Calculated properties

PET-MAD-S 1.6 (machine-learned potential) predicts that Rb2SCl6 [Fm-3m, No. 225] (remark: without LO-TO splitting) has a maximum zone-center phonon frequency (no LO-TO splitting) of 362 cm⁻¹.
GGA-PBEsol gives SbRuO3 [R3c, No. 161] (lattice fixed to that of SbCrO3) a mean density of states in a window of roughly ±0.4 eV centred on EF of 0.559 states/eV per atom and a highest Gamma-point phonon wavenumber of the calculated cell of 582.0 cm⁻¹.
As measured, LiInS2 (Pna21) has a volume of 22.43 Å³/atom (diffraction). r2SCAN meta-GGA predicts that LiInS2 [P-4m2] has an average volume per atom of 23 A^3/atom.
Experimentally, ZnS (cubic, F-43m) at ambient pressure has a band gap of 3.8 eV (single crystal). sX-LDA gives ZnS (zinc sulfide) [P63mc, No. 186] (P = 10 GPa) a theoretical minimum direct energy gap of 3.630 eV.